{"formula": "MoWN₂(100) slab", "sg": "Pmm2", "case": "t_film = 12.8 Å", "xc": "PET-OMAD-S (machine-learned potential)", "surface formation energy [J m⁻²]": 2.0}
{"formula": "delafossite RhCuO₂", "sg": "R3̄m", "case": "neutral Cu vacancy (VCu), 28-atom supercell, referenced to the pure elements", "xc": "SevenNet-0+D3(BJ) (machine-learned potential)", "ΔEf [eV]": 0.6}
{"formula": "Ag₂GeS₃", "sg": "Cmc2₁", "xc": "PBE0", "calculated energy gap [eV]": 2.2, "measured": "optical gap 2.04 eV (extrapolated as for an indirect gap, at an unstated temperature, by diffuse reflectance, on a polycrystalline sample)"}
{"formula": "Pt₂GeSi", "sg": "Pmc2₁", "xc": "DFT (r2SCAN)", "mean density of states in a window of roughly ±0.4 eV centred on EF [states/eV per atom]": 0.245}
{"formula": "Fe6GaBi", "sg": "P-6m2", "case": "Mn substituting for Fe (site 1 of 2), 1 in 18", "xc": "DFT (PBEsol)", "cell length a [Å]": 5.311, "lattice parameter c [Å]": 4.231, "avg. dopant–NN distance (12 neighbors) [Å]": 2.626, "ΔV_atom/V_atom [%]": -0.153}
{"formula": "gallium(II) sulfide", "case": "freestanding sheet", "xc": "DFT (PBEsol)", "IP [eV]": 6.3}
{"formula": "CdMgTe₂(112̄0) slab", "sg": "R3m", "case": "t_film = 4.6 Å", "xc": "DFT (r2SCAN)", "mean nearest-neighbour (NN) spacing [Å]": 2.737, "film thickness (nucleus to nucleus) [Å]": 2.834, "minimum interatomic distance [Å]": 2.718}
{"formula": "AlRh₃(0001) slab", "sg": "P6₃/mmc", "case": "t_film = 4.3 Å", "xc": "DFT (PBEsol)", "surface formation energy [J m⁻²]": 2.2}
{"formula": "FeCo(010) slab", "sg": "Amm2", "case": "t_film = 8.0 Å", "xc": "DFT (PBE)", "WF [eV]": 4.8}
{"formula": "ZrNI", "sg": "R-3m", "case": "sheet, 2 layers", "xc": "PBE+D3(BJ)", "cleavage energy [J m⁻²]": 0.4}
{"formula": "AlInPSb", "sg": "R3m", "case": "P-site Si (SiP), on 1 of 7 sublattice sites", "xc": "DFT-LDA", "remark": "doubtful", "substitution energy E_sub [eV]": 1.5}
{"formula": "indium monosulfide", "case": "freestanding sheet", "xc": "DFT (PBE)", "cell length a [Å]": 3.908, "mean nearest-neighbour (NN) spacing [Å]": 2.546, "thickness between the outermost atoms [Å]": 5.180, "average bond length from S to its 3 closest atoms [Å]": 2.546}
{"formula": "chromium trioxide", "sg": "Ama2", "case": "neutral O vacancy (VO) (site 3 of 3), calculated in a cell of 32 atoms", "xc": "r²SCAN+rVV10", "average outward relaxation of the first-neighbor shell around the defect [Å]": -0.482, "maximum host-atom displacement [Å]": 1.911}
{"formula": "Cd₂Mg₄P₂ICl₅", "sg": "I4/mmm", "xc": "DFT (PBE)", "hole eff. mass (directional harmonic avg.) [m0]": 0.480, "mixing energy relative to Mg₂CdPCl₃ and Mg₂CdPI₃ in the P4/mmm structure [meV atom⁻¹]": 1.494}
{"formula": "zinc sulfide", "sg": "Cm", "case": "S-site Cl (ClS) (site 4 of 5), on 1 of 15 sublattice sites", "xc": "DFT (PBE)", "cell length a [Å]": 6.724, "length of lattice vector b [Å]": 3.882, "lattice parameter c [Å]": 16.05, "avg. dopant–NN distance (4 neighbors) [Å]": 2.598, "ΔV_atom/V_atom [%]": 2.843}
{"formula": "Ga₂In₃AsSb₄(112̄0) slab", "sg": "R3m", "case": "t_film = 9.0 Å", "xc": "revPBE+D3(BJ)", "electron affinity (EA) [eV]": 3.6}
{"formula": "MoW₂S₄Se₂", "case": "neutral Se-on-W antisite (SeW) (next to 4 S and 2 Se) in a sheet, 27-atom supercell, referenced to the pure elements", "xc": "PET-OMat-S (machine-learned potential)", "ΔEf [eV]": 5.3}
{"formula": "Ti4O5", "sg": "I4/m", "case": "(100) surface, 9.9 Å film", "xc": "DFT (PBE)", "mean density of states in a window of roughly ±0.2 eV centred on EF [states/eV per atom]": 0.374}
{"formula": "PtPd2Ni3Si3", "sg": "Amm2", "xc": "MACE-MPA-0 (machine-learned potential)", "remark": "without LO-TO splitting", "highest Γ-point phonon frequency [cm-1]": 361}
{"formula": "AlIn₂Cu₃O₆", "sg": "C2/m", "xc": "PBE+U+D3(BJ)", "remark": "doubtful", "hole eff. mass (directional harmonic avg.) [m0]": 2.426}
{"formula": "CuTa", "sg": "R3̄m", "case": "neutral H interstitial (Hᵢ), 32-site supercell, μ_Cu at the Cu-rich limit", "xc": "PW91", "remark": "doubtful: it includes the strain energy of another functional's geometry", "ΔEf [eV]": -0.3}
{"formula": "FeMnSr₂O₆", "sg": "Fm3̄m", "case": "Mn-site Cr (CrMn), on 1 of 4 sublattice sites", "xc": "DFT (PBE)", "remark": "doubtful", "cell length a [Å]": 7.708, "avg. dopant–NN distance (6 neighbors) [Å]": 1.892, "ΔV_atom/V_atom [%]": -0.155}
{"formula": "Na2Au3", "case": "(100) film, about 7 Å thick", "xc": "DFT (PBEsol)", "WF [eV]": 4.1}
{"formula": "matlockite-type SrFCl", "sg": "P4/nmm", "case": "Se substituting for Cl, 1 in 8", "xc": "DFT (PBEsol)", "total magnetic moment per cell [μ_B]": 0.998, "highest spin moment of any atom [μ_B]": 0.477}
{"formula": "Na₃Cl₂I(112̄0) slab", "sg": "P3̄m1", "case": "t_film = 8.5 Å", "xc": "DFT (PBE)", "electron affinity (EA) [eV]": 2.3}
{"formula": "Fe₂BaS₄(100) slab", "sg": "I4/m", "case": "t_film = 3.6 Å", "xc": "DFT-LDA", "remark": "doubtful", "mean density of states in a window of roughly ±0.2 eV centred on EF [states/eV per atom]": 1.342}
{"formula": "ZnMgSe₂", "sg": "R3m", "xc": "HSE06@PBE", "calculated lowest direct bandgap [eV]": 2.635}
{"formula": "GeSiO₄", "sg": "P321", "xc": "DFT-LDA", "calculated energy gap [eV]": 3.9}
{"formula": "Hf2ZrTiO8", "sg": "I-42m", "case": "neutral O vacancy (4-fold site), 24-atom cell, from the pure elements", "xc": "SevenNet-0 (machine-learned potential)", "ΔEf [eV]": 5.8}
{"formula": "CuAu I(110) slab", "case": "t_film = 8.0 Å", "xc": "DFT-LDA", "remark": "doubtful: it includes the strain energy of another functional's geometry", "surface formation energy [J m⁻²]": 1.6}
{"formula": "magnesium antimonide", "sg": "P3̄m1", "case": "Mg-site Ag (AgMg) (6-fold site), -1.5% biaxial strain in the (0001) plane, 1/27 doping", "xc": "DFT (PBEsol)", "cell length a [Å]": 4.484, "lattice parameter c [Å]": 7.193, "avg. dopant–NN distance (6 neighbors) [Å]": 3.025, "ΔV_atom/V_atom [%]": -0.480}
{"formula": "Nb₃Sb", "sg": "P4₂/mmc", "case": "Nb-site Zr (ZrNb) (site 1 of 2), -2.4% biaxial strain in the (001) plane, 1/24 doping", "xc": "MACE-MPA-0 (machine-learned potential)", "substitution energy E_sub [eV]": 0.1}